DFT results

Q: What does BLYP give for alpha-AgAlO<sub>2</sub>?
A: The atomic volume is 11.9 A^3/atom.
In the lab, AgAlO2 (P63/mmc) shows a volume of 11.09 Å³/atom (diffraction).

Task: estimate the r2SCAN+D3(BJ) result for SeO2 (P42/mbc).
Answer: atomic volume 14.5 A^3/atom
Measurements on it find a volume of 14.75 Å³/atom (286 K, diffraction).

Task: estimate the PET-OMat-S (machine-learned potential) result for WMoRuNi (Pmm2) (uniaxial strain ∥ [010]: +1.6%).
Answer: atomic volume 14.2 A^3/atom

Task: estimate the MACE-MPA-0 (machine-learned potential) result for KMgBiI<sub>6</sub> (P312).
Answer: atomic volume 46.9 A^3/atom

Q: What does hybrid DFT (HSE06) give for Hf<sub>2</sub>Ti<sub>2</sub>NbN<sub>5</sub> (R-3m) (under biaxial strain of -1.2% in the (0001) plane)?
A: The atomic volume is 10.4 A^3/atom.

Q: What does DFT (r2SCAN) give for Mn<sub>5</sub>Ni (P-62m)?
A: The atomic volume is 10.3 A^3/atom.

Q: What does SevenNet-0 (machine-learned potential) give for SrWO<sub>4</sub> (I4<sub>1</sub>/amd)?
A: The atomic volume is 17.7 A^3/atom.

Task: estimate the DFT (r2SCAN) result for VMnIrRh (Pmmm) (remark: doubtful).
Answer: atomic volume 13.6 A^3/atom